formula	symmetry	case	method	remark	magnetic moment [μ_B/atom]	expt.
Hf3VCo4 intermetallic	No. 123	-	PBEsol+SOC	-	0.50	-
Ta2CrFeRu2	C2/m	-	LDA (VWN)	-	0.18	-
TiWCo5RuAl4	No. 47	-	r²SCAN	-	0.25	-
Sr2CuF6	Cmce	-0.5% uniaxial strain along [100]	HSE06	-	0.11	-
Ag4CrNi3O8	R-3m	-	r²SCAN	-	0.38	-
Cu5Co7 intermetallic	No. 156	-	PBEsol	-	0.89	-
TiVAs (titanium vanadium arsenide)	No. 189	fixed TiCrAs cell	PBEsol	-	0.20	-
Na2BaMnP2O8	No. 164	-	r²SCAN	-	0.36	-
NiWO4 (nickel tungsten oxide)	No. 13	(010)-plane biaxial strain: +2%	HSE06	-	0.33	-
ilmenite-type NiTiO3	-	-	LDA	-	0.40	saturation moment per atom 0.446 μB (in a saturating field, 1.5 K, pulsed-field magnetisation)
L12 CrPd3	Pm-3m	-	HSE06	-	0.16	-
Ru3Cu2Co7 intermetallic	No. 156	-	r²SCAN	-	1.01	-
MgMn2Cl6 (magnesium manganese chloride)	No. 12	-	LDA	not the ground state	1.11	-
Co4Pd3Ni2 intermetallic	No. 12	-	PBEsol	-	1.05	-
spinel Ni2GeO4	-	uniaxial [110] strain of -3%	r²SCAN	-	0.57	-
Co2Pt2NiAl intermetallic	No. 12	ferromagnetic alignment	vdW-DF2	-	0.64	-
alpha-NiMoO4	-	(100)-plane biaxial strain: +2.4%	PBEsol	-	0.33	-
AgCrP2S6	No. 13	uniaxial [001] strain of -2.4%	HSE12s	not the ground state	0.30	-
Au5CoNi2	I4/mmm	-	MS2	-	0.43	-
Ti2CoCu intermetallic	No. 139	-	r2SCAN+rVV10	-	0.29	-
TiMn2Ga intermetallic	No. 123	-	PBEsol	doubtful	0.73	-
Co3PtNi2	P3m1	-	WC	-	1.10	-
Ni8AgAu3 intermetallic	No. 187	-	optPBE-vdW	-	0.28	-
BaSrFe2O6 (barium strontium iron oxide)	No. 123	+4.5% [001]/[100] shear strain	HSE06	-	0.80	-